{"formula": "gamma-TaNO", "xc": "PET-MAD-S 1.6 (machine-learned potential)", "volume [Å³ per atom]": 13.4, "experiment": "volume 13.51 Å³/atom (diffraction)"}
{"formula": "iron platinum", "sg": "R-3m, #166", "xc": "GGA-PBEsol", "density of states within about 0.2 eV of the Fermi level [states/eV per atom]": 0.749, "mean Fermi velocity [10⁵ m/s]": 4.530, "spin polarisation near the Fermi level [%]": -49.21, "largest spin moment on one atom [μB]": 2.892, "experiment": "FePt (P4/mmm): ordered moment 2.8 μB (for Fe)"}